Compound	Space group	Case	measured	Theory	Calculated minimum vertical band gap [eV]
InAlPAs	P3m1	-0.75% biaxial strain in the (0001) plane	-	DFT-PBEsol	1.171
zinc-blende AlP	-	-0.5% (001) biaxial strain	unstrained AlP (F-43m): smallest direct gap 3.62 eV (experimental value from Madelung's handbook)	DFT-PBE	3.251
hexagonal YAuO$_{2}$	P6$_{3}$/mmc, hexagonal	-	-	DFT-HSE06	3.650
rock-salt SrTe	Fm$\bar{3}$m, cubic	-	smallest direct gap 3.6 eV (optical spectroscopy)	WC	2.338